{"compound": "Cs2AgYCl6", "space_group": "Fm-3m", "method": "r2SCAN+rVV10", "magnetization M [μB per atom]": 0.00}
{"compound": "PbSiO3", "space_group": "P212121, #19", "method": "r2SCAN", "ε_elec from r2SCAN": 3.48}
{"compound": "BeCN2", "space_group": "I-4m2", "method": "r2SCAN+rVV10, harmonic", "r2SCAN frequency of the lowest optical mode at Γ (negative values denote imaginary frequencies) [cm^-1]": 365, "largest vibrational wavenumber at the Brillouin-zone centre (r2SCAN, LO shift omitted) [cm^-1]": 2153, "DFT (r2SCAN) frequency of the lowest-lying period-doubling lattice mode (imaginary taken as negative) [cm^-1]": 57, "most negative vibrational frequency with the r2SCAN meta-GGA (0 if all frequencies are real) [cm^-1]": 0, "ω_max (r2SCAN) [cm^-1]": 2315, "mean vibrational frequency from the r²SCAN functional [cm^-1]": 706}
{"compound": "PaPbSb", "space_group": "P4/nmm, #129", "method": "PBEsol", "isochoric thermal pressure coefficient γ_V at 300 K calculated with PBEsol [MPa/K]": 2.75}
{"compound": "Sc3Rh3Si", "space_group": "R-3, #148", "method": "a learned potential, on a structure that the potential relaxed and DFT didn't", "equilibrium volume V_0 from ML force field relaxation only (no DFT relaxation) [Å³ per atom]": 16.00, "MLFF formation energy E_form of the MLFF-optimised structure without DFT re-optimisation [eV/atom]": -0.888, "MLP-predicted formation energy with respect to competing phases for a structure relaxed by the MLP only, without DFT [meV per atom]": 206}
{"compound": "Ba2ScAlTe5", "space_group": "Cmc21, #36", "method": "r2SCAN", "ε_elec from r2SCAN": 7.19}
{"compound": "SrCrAs2", "space_group": "P21/m, #11", "method": "PBE", "site magnetic moment (max.) [μB]": 2.47, "spontaneous magnetization [T]": 0.00, "magnitude of the spin polarization at the Fermi level [%]": 0.0, "energy change from FM to the most stable non-FM ordering [meV per magnetic atom]": -144}
{"compound": "Tl3Ag5Se4", "space_group": "Pm, #6", "system": "without spin polarization", "method": "PBE", "D_calc [g/cm3]": 7.51, "cohesive energy (E_coh) [eV/atom]": 2.62}
{"compound": "CsCl-type LuHg", "space_group": "Pm-3m", "method": "r2SCAN", "magnetization M [μB per atom]": 0.00}
{"compound": "cristobalite-type BAsO4", "space_group": "I-4, #82", "method": "the Bethe-Salpeter equation (on r2SCAN's bands)", "E_b^BSE (lowest singlet exciton) [eV]": 1.832, "E(first bright exciton) − E(S_1) [meV]": 0.000, "first bright exciton's total oscillator strength [per nm³]": 0.24, "first bright exciton's oscillator strength in its most strongly absorbed polarisation [per nm³]": 0.4, "exciton singlet–triplet splitting [meV]": 583.0}
{"compound": "SiO2", "space_group": "I-43m", "method": "HSE06", "calculated VBM–CBM gap [eV]": 7.49, "measured": "SiO2 (quartz, P3121): band gap 9.0 eV (approximate)"}
{"compound": "ZnMnFeF6", "space_group": "P42nm, #102", "method": "r2SCAN+U", "volume [Å³ per atom]": 12.3}
{"compound": "TlSbS2", "space_group": "P-1, #2", "method": "r2SCAN+rVV10", "modulus of elasticity in shear [GPa]": 10, "Young's modulus of elasticity [GPa]": 27}
{"compound": "Ca2YH7", "space_group": "Imm2, #44", "method": "r2SCANh", "E_f [eV/atom]": -0.65}
{"compound": "CdSO4", "space_group": "P6222", "method": "an optimally tuned hybrid with spin-orbit coupling", "calculated VBM–CBM gap [eV]": 7.60}
{"compound": "BaZnBr4", "space_group": "P-421c, #114", "method": "PBEsol", "isochoric thermal pressure coefficient γ_V at 300 K calculated with PBEsol [MPa/K]": 1.06}
{"compound": "CaIn2P2", "space_group": "P63/mmc, #194", "method": "HSEsol", "E_f [eV/atom]": -0.71}
{"compound": "Tl2Hg3Se4", "space_group": "Pnma, #62", "method": "HSE06", "calculated smallest valence-to-conduction band separation at the same k-point [eV]": 1.70, "measured": "Tl2Hg3Se4 (C2/c): optical gap 1.57 eV (at an unstated temperature)"}
{"compound": "Gd2MgGe2", "space_group": "P4/mbm, #127", "method": "r2SCAN", "E_f [eV/atom]": -0.83}
{"compound": "Ti3MnPt2Si3", "space_group": "Amm2, #38", "method": "r2SCAN", "E_f [eV/atom]": -0.91}
{"compound": "La2GaGe2", "space_group": "Cmcm, #63", "method": "r2SCAN", "D_calc [g/cm3]": 6.55, "energy relative to competing phases [meV per atom]": 9, "cohesive energy (E_coh) [eV/atom]": 4.57, "DOS at E_F [per eV per atom]": 0.36}
{"compound": "B2 TaRu", "method": "PBE", "volume [Å³ per atom]": 16.0, "measured": "volume 16.19 Å³/atom (diffraction)"}
{"compound": "Rb2GaB5O10·4H2O", "space_group": "C2221, #20", "method": "r2SCAN", "magnetization M [μB per atom]": 0.00}
{"compound": "BaBi2O6", "space_group": "P-31m, #162", "method": "rev-vdW-DF2", "D_calc [g/cm3]": 6.81, "energy relative to competing phases [meV per atom]": 10}